Computed values

We ran EAM (force field) on CoNiCu [I4mm] (-1% biaxial strain in the (100) plane) and found that its volume is 11 Å³ per atom.

We ran vdW-DF-cx on NbWSTe3 [P3m1, no. 156] and found that its volume is 24 Å³ per atom.

When MgZr2O5 [Cmcm, no. 63] (biaxial ε∥ = -1.5%, (001) plane) is calculated with MACE-MPA-0 (machine-learned potential), the volume is 14 Å³ per atom.

Measurements on SiO2 (P42/mnm) find a volume of 7.75 Å³/atom (diffraction). When rutile-type silicon dioxide is calculated with PBEsol, the volume is 8 Å³ per atom.

When ordered Sc0.375Al0.625N [Pm, no. 6] is calculated with r²SCAN, the volume is 12 Å³ per atom.

Measurements on unstrained Ca3SnO (Pm-3m) find a volume of 22.59 Å³/atom (diffraction). When antiperovskite Ca3SnO [Pm-3m] (-0.75% biaxial strain in the (001) plane) is calculated with PBE, the volume is 22 Å³ per atom.

As measured, Ge (Fd-3m) has a volume of 22.63 Å³/atom (298 K, diffraction). When BC8 germanium is calculated with LDA, the volume is 21 Å³ per atom.

When PbSnNSb [P3m1, no. 156] is calculated with PBEsol, the volume is 24 Å³ per atom.

We ran MACE-MPA-0 (machine-learned potential) on Sc7AlN8 [C2/m] (+0.5% uniaxial strain along [010]) and found that its volume is 11 Å³ per atom.

We ran LDA on gold dioxide [Fm-3m, no. 225] and found that its volume is 11 Å³ per atom.

We ran PBEsol on Pb2Si6CGe7 [P3m1, no. 156] and found that its volume is 22 Å³ per atom.

We ran MACE-MPA-0+D3(BJ) (machine-learned potential) on CuPt-ordered InGaP2 [R3m] (+1.5% biaxial strain in the (0001) plane) and found that its volume is 24 Å³ per atom.